Calculated properties

- PtPd₂NiSi₄ (space group Pm, monoclinic): PW91 volume 15 Å³ per atom
- GeSi₅N₈ (space group R-3m, rhombohedral), -0.75% biaxial strain parallel to (0001): HSE06@PBE calculated band gap Eg 3.8 eV
- BaAl₂SnO₆ (space group R32, rhombohedral), external pressure of 3 GPa: MACE-MPA-0 (machine-learned potential) volume 11 Å³ per atom
- Ba₃S₂Se (space group P-6m2, hexagonal): PET-MAD-S 1.6 (machine-learned potential) E_form -2.4 eV atom⁻¹
- Cs₄PCl (space group P-6m2, hexagonal): PET-MAD-S 1.6 (machine-learned potential) bulk modulus B 13 GPa
- In2GaAsSb2 (space group P3m1), at 1.5 GPa: PET-OMat-S+D3(BJ) (machine-learned potential) volume 30 Å³ per atom
- LaY₃O₆ (space group Cm, monoclinic), under uniaxial strain of -0.8% in the [001] direction: DFT-PBEsol length of lattice vector a 13.33 Å, cell length b 3.694 Å, cell parameter along the c axis 6.443 Å, theoretical density 5.984 g/cm3, mean nearest-neighbour (NN) spacing 2.248 Å, shortest center-to-vertex distance in the La coordination polyhedron 2.310 Å
- Mo₁₀RuFe₄ (space group Amm2, orthorhombic): DFT-PBE maximum site-projected spin moment 1.620 Bohr magnetons
- Ge₂SiC (space group P-4m2, tetragonal): DFT-r2SCAN length of lattice vector a 3.570 Å, cell parameter along the c axis 5.148 Å, theoretical density 4.692 g/cm3, mean nearest-neighbour (NN) spacing 2.149 Å, shortest center-to-vertex distance in the Ge coordination polyhedron 2.092 Å, distance from germanium to the furthest atom in its first coordination sphere 2.321 Å
- anatase-type SnO₂ (space group I4₁/amd, tetragonal), in the unit cell of ZrO₂: DFT-PBEsol effective mass of electrons 0.18 m_e [experimental value: unstrained SnO2 (P42/mnm): electron mass 0.3 m_e (density-of-states)]
- L10 NiCu, +4.5% biaxial strain parallel to (100), zero out-of-plane strain: EAM (force field) energy relative to the unstrained structure 48.22 meV atom⁻¹, average in-plane stress (tensile positive) 13.56 GPa
- Mn₂SSe (space group R-3m, rhombohedral), +4.5% biaxial strain parallel to (0001), zero out-of-plane strain: SevenNet-0 (machine-learned potential) energy relative to the unstrained structure 33.02 meV atom⁻¹, average in-plane stress (tensile positive) 6.053 GPa
- Hf₅TiN₆ (space group C2/m, monoclinic): MACE-MPA-0 (machine-learned potential) (remark: without LO-TO splitting) highest-frequency Γ mode without LO–TO splitting 491 cm⁻¹
- PdNiSi₂ (space group Pmn2₁, orthorhombic): DFT-PBE (remark: doubtful: it includes the strain energy of another functional's geometry) E_form -0.5 eV atom⁻¹
- WPdSi (space group Cm): DFT (LDA) near-Fermi-level density of states (DOS, window half-width ≈ 0.4 eV) 0.547 states/eV per atom
- AgAl₃ (space group C2/m, monoclinic), +1.6% biaxial strain parallel to (001), zero out-of-plane strain: SevenNet-l3i5 (machine-learned potential) energy relative to the unstrained structure 3.999 meV atom⁻¹, average in-plane stress (tensile positive) 2.256 GPa
- Zn₄SSeTe₂ (space group P3m1, trigonal): MACE-MPA-0 (machine-learned potential) bulk modulus B 48 GPa
- RuCoNi (space group I4mm, tetragonal), in the unit cell of FeCoNi: DFT-PBEsol (remark: doubtful) net spin moment 0.1 μ_B/atom
- BiAlPAs (space group P3m1, trigonal), in the unit cell of InAlPAs: DFT-PBE near-Fermi-level density of states (DOS, window half-width ≈ 0.2 eV) 0.215 states/eV per atom, mean Fermi velocity ⟨vF⟩ 6.345 10⁵ m/s
- Mg₂Cd₃Co₃O₈ (space group Pm, monoclinic): SevenNet-l3i5 (machine-learned potential) (remark: not the ground state; without LO-TO splitting) highest-frequency Γ mode without LO–TO splitting 500 cm⁻¹
- monoclinic LiBO₂, -1.5% biaxial strain parallel to (001): DFT-r2SCAN effective mass of electrons 0.63 m_e
- PdTi3Ge2Si2 (space group Pm): DFT-PBE theoretical density 5.778 g/cm3, mean nearest-neighbour (NN) spacing 2.572 Å, length of lattice vector a 6.081 Å, cell length b 3.023 Å, cell parameter along the c axis 7.059 Å, angle between the a and c axes of the conventional cell 90.66 degrees
- PbFBr (space group P4/nmm, tetragonal): HSE06@PBE calculated minimum direct band gap 3.155 eV
- PbBi₄Te₇ (space group P-3m1, trigonal): PBE+D3(BJ) effective mass of electrons 0.11 m_e [experimental value: electron mass 0.29 m_e (298 K, effective carrier mass, strongly degenerate n-type, plasma-edge reflectivity)]
- MgNiO₂ (space group C2/m, monoclinic): r2SCAN+rVV10 (remark: not the ground state) net spin moment 0.0 μ_B/atom
- CsSnI₂Br perovskite (space group P4/mmm, tetragonal), under uniaxial strain of +0.75% in the [100] direction: DFT-PBEsol volume 44 Å³ per atom
- Li₂PdH₄ (space group I4/mmm, tetragonal): DFT-PBE lowest ω_opt(Γ) (< 0 if imaginary) 207.6 cm⁻¹
- NaSb (space group P2₁/c, monoclinic), under uniaxial strain of -1.5% in the [100] direction: PET-OMat-S (machine-learned potential) energy relative to the unstrained structure -0.081 meV atom⁻¹, σ_uniaxial (tensile > 0) -0.028 GPa
- Fe5Co3Pt2 (space group P4/mmm), -3% biaxial strain in the (001) plane: MACE-MPA-0 (machine-learned potential) volume 12 Å³ per atom
- Cr₂O₃ (space group R-3c, rhombohedral), +1% biaxial strain parallel to (0001), zero out-of-plane strain: rigid-ion Morse (force field) energy relative to the unstrained structure 3.372 meV atom⁻¹, average in-plane stress (tensile positive) 5.386 GPa
- BaCaCu4O4 (space group I-4m2): DFT-PBEsol E_form -1.4 eV atom⁻¹
- theta-Al2O3 (space group C2/m): PET-MAD-S 1.6+D3(BJ) (machine-learned potential) volume 9 Å³ per atom [experimental value: volume 9.37 Å³/atom (diffraction)]